Simulation summary

compound; symmetry; measured; functional; result
orthorhombic iron diselenide; -; a = 4.783, b = 5.777, c = 3.579 Å (50 K, diffraction, on the paper's own axes); PBE+U; "lattice constant a 5.162 Å; lattice constant b 6.315 Å; lattice constant c 3.966 Å"
Bi2Fe4O9; Pbam; a = 7.976, b = 8.444, c = 6.006 Å (orthorhombic Pbam, 300 K, neutron powder diffraction, on the paper's own axes); BLYP; "lattice constant a 8.180 Å; lattice constant b 8.692 Å; lattice constant c 6.144 Å"
Rb3Ta2AsS11; Cc, #9; -; vdW-DF2; "lattice constant a 15.091 Å; lattice constant b 13.208 Å; lattice constant c 9.910 Å; cell angle β 99.58 degrees"
corundum-type Mg4Nb2O9; -; a = 5.161, c = 14.028 Å (diffraction); revPBE+D3; "lattice constant a 5.167 Å; lattice constant c 13.986 Å"
PrNi5; P6/mmm, #191; a = 4.968, c = 3.973 Å (D2d); r2SCANh; "lattice constant a 4.951 Å; lattice constant c 3.918 Å"
1T-nickel ditelluride; -; a = 3.869, c = 5.308 Å (melonite, cadmium iodide type); AM05; "lattice constant a 3.831 Å; lattice constant c 5.148 Å"
K2Ce(PO4)2; I4_1/amd, #141; a = 7.032, c = 16.68 Å (diffraction); GGA-PBE; "lattice constant a 6.921 Å; lattice constant c 17.934 Å"
perovskite potassium magnesium trifluoride; -; a = 4.008 Å (cubic perovskite); r2SCAN+D4; lattice constant a 3.973 Å